Crystal & Symmetry & Case & lab value & Method & Remark & Result \\
\hline
C2 K1 Rb1(010) surface & Pnma, orthorhombic & slab thickness = 8.6 Å & - & SCAN+rVV10 & - & calculated smallest valence-to-conduction band gap at the same k-point 3.138 eV \\
Ga3 In2 Ni1 Y3 & P6̄2m, hexagonal & - & - & MACE-MPA-0 (machine-learned potential) & - & lowest optical-branch frequency at the BZ center (negative for an imaginary mode) 69.28 cm⁻¹ \\
CsAgTeCl6 & P312 & (11-20) surface, 3.5 Å film & - & hybrid DFT (HSE06) & doubtful: a missing or small moment may come from starting with too little spin, or none & valence band maximum below the vacuum level 6.39 eV \\
Hf2TaSSe5 & P3m1 & - & - & r2SCAN+D3(BJ) & - & density of electronic states g(E) within roughly 0.4 eV on either side of the Fermi level 0.257 states/eV per atom \\
Ga1 In1 S1 Se1(100) surface & Pmn2₁, orthorhombic & slab thickness = 5.8 Å & - & DFT (LDA) & - & E_vac − E_CBM 4.85 eV \\
Rh3 W1 & I4/mmm, tetragonal & - & - & SOGGA & - & calculated energy gap 0.00 eV \\
Al1 Co2 Mn1 & Fm3̄m, cubic & Fe at the Mn position, sublattice concentration 1/8 & - & DFT (r2SCAN) & - & density of electronic states g(E) within roughly 0.4 eV on either side of the Fermi level 0.680 states/eV per atom; spin polarization near E_F 18.62 %; total magnetic moment per cell 34.04 μ_B; largest local spin magnetic moment μ_spin 2.955 μ_B \\
MoIr3Al2 & P4/mmm & - & - & MACE-MPA-0 (machine-learned potential) & - & bulk modulus 295 GPa \\
Co1 Te2(100) surface & C2/m, monoclinic & slab thickness = 9.6 Å & bulk Co1 Te2 (Pnnm): band gap 0 eV (a metal, no gap) & hybrid DFT (HSE06) & - & calculated energy gap 0.00 eV \\
Ba2 O6 Ru1 Sc1 & Fm3̄m, cubic & neutral native Ba interstitial, 30-atom host supercell & - & DFT (r2SCAN) & not the ground state & maximum host-atom displacement Δr_max 0.618 Å \\
S3 Sn1 Sr2(001) surface & C2/c, monoclinic & slab thickness = 4.0 Å & - & PET-OMat-S (machine-learned potential) & - & surface formation energy 0.51 J/m² \\
Pb4CdS5 & I4 & - & - & r2SCAN+rVV10+SOC & doubtful: it includes the strain energy of another functional's geometry & ΔE_f -0.63 eV per atom \\
Ag1 As2 & P2₁/c, monoclinic & - & - & DFT-PBEsol & - & lattice constant a 6.333 Å; b lattice parameter 5.444 Å; c 8.360 Å; volumetric mass density 6.444 g/cm³; mean nearest-neighbour distance 2.477 Å; conventional unit-cell parameter β 112.8 ° \\
Br1 Co1 Se1 & C2/m, monoclinic & two-dimensional structure, 1L & - & r2SCAN+rVV10 & - & cleaving energy 0.28 J/m² \\
Au1 In7 Sr2 & P4mm, tetragonal & neutral B in an interstitial position, 30-atom host supercell, chemical potentials taken from the elemental phases & - & r2SCAN+rVV10 & doubtful: it includes the strain energy of another functional's geometry & defect formation enthalpy ΔH_f 2.83 eV \\
Al1 B2 Lu1 O6 & R3̄, rhombohedral & Cl at the O position, sublattice concentration 1/24 & - & MACE-MPA-0 (machine-learned potential) & - & substitution energy 5.18 eV \\